Simulation summary

| Compound | Space group | System | observed | Theory | Remark | Result |
|---|---|---|---|---|---|---|
| trigonal VMoN2 | P-3m1, no. 164 | - | - | DFT (r2SCAN) | - | cell volume per atom 9.3 Å³/atom |
| tetragonal Ba2AlTaO6 | P4/mmm, no. 123 | (001) biaxial strain, ε = +2% | - | MACE-MPA-0 (machine-learned potential) | - | cell volume per atom 13.7 Å³/atom |
| Au3TaS2Te2 | Cmm2 | - | - | SCAN | - | cell volume per atom 27.1 Å³/atom |
| orthorhombic La2O3 | Pbcn, no. 60 | - | La2O3 (Ia-3): volume 18.62 Å³/atom (diffraction) | DFT (PBE) | - | cell volume per atom 17.4 Å³/atom |
| rhombohedral AgAlC2O6 | R-3, no. 148 | - | - | BLYP | - | heat of formation -1.66 eV atom⁻¹ |
| ZrSe3 | - | 2D slab, biaxial in-plane strain ε = +0.8% | - | DFT-LDA | - | electron affinity 5.18 eV |
| Al2Cu | P-3m1 | - | - | DFT (PBE) | - | average DOS within approximately ±0.2 eV of the Fermi level 0.244 states/eV per atom; mean carrier speed at the Fermi energy 10.07 10⁵ m/s |
| orthorhombic GaInAsSb | Pmm2, no. 25 | ε_[010] = +2%, uniaxial | - | DFT (PBE) | - | lattice parameter a 4.359 angstrom; cell parameter along the b axis 4.487 angstrom; c 6.168 angstrom; crystallographic density Dx 5.247 g/cm³; mean nearest-neighbour (NN) spacing 2.636 angstrom; min. Ga–1NN distance 2.570 angstrom |
| 4H-SiC | - | (0001) biaxial strain, ε = -0.8% | unstrained SiC (4H, P63mc): a = 3.073, c = 10.053 Å (300 K, X-ray diffraction), density 3.211 g/cm³ | DFT (PBE) | - | lattice parameter a 3.069 angstrom; c 10.14 angstrom; crystallographic density Dx 3.218 g/cm³; mean nearest-neighbour (NN) spacing 1.883 angstrom; min. Si–1NN distance 1.882 angstrom; maximum first-shell Si–neighbour separation r_max 1.902 angstrom |
| monoclinic Sn2GeSi | Pm, no. 6 | - | - | HSE03 | doubtful: the step to a band edge, which was taken from another method's bands, may not hold here | theoretical band-gap energy 0.00 eV |
| rhombohedral GeSc2TiO6 | R3, no. 146 | (0001) biaxial strain, ε = +1% | - | DFT (PBEsol) | - | average electron effective mass 2.49 mₑ |
| MnSb2F12 | - | 2D slab, in-plane uniaxial ε = +1.5%, ⊥ shortest lattice translation, other dimensions kept constant | - | DFT (r2SCAN) | - | electron affinity 5.65 eV |